formula, symmetry, case, measured, functional, result
cubic BaF2, Fm-3m, -, "formation enthalpy = -287 kcal/mol (fluorite type, 298 K)", HSEsol, E_f -4.07 eV/atom
spessartine (Al₂Mn₃Si₃O₁₂), -, -, "a = 11.621 Å (garnet, 298 K, X-ray diffraction)", r²SCAN0, cell parameter a 11.548 Å
cubic Laves phase Al₂Lu, #227, -, -, optB88-vdW, mean atomic volume 19.2 A^3/atom
RbYTe₂O₆, #62, at the r2SCAN geometry, -, G₀W₀@PBE, computed smallest valence-to-conduction band separation at the same k-point 5.13 eV
lithium nitrate (LiNO₃), #167, -, "formation enthalpy = -482.9 kJ/mol, or -1.001 eV/atom (298.15 K, National Bureau of Standards evaluation of thermochemical measurements)", hybrid DFT (HSE06), E_f -0.96 eV/atom
sillenite-type Bi₁₂GeO₂₀, -, -, volume = 15.82 Å³/atom (diffraction), revPBE+D3, mean atomic volume 15.9 A^3/atom
alpha-manganese molybdate, -, -, "formation enthalpy = -1191.6 kJ/mol, or -2.0584 eV/atom (monoclinic, 298 K)", RPBE, E_f -1.80 eV/atom
cubic lithium sulfide, -, -, a = 5.708 Å (antifluorite), LAK, cell parameter a 5.691 Å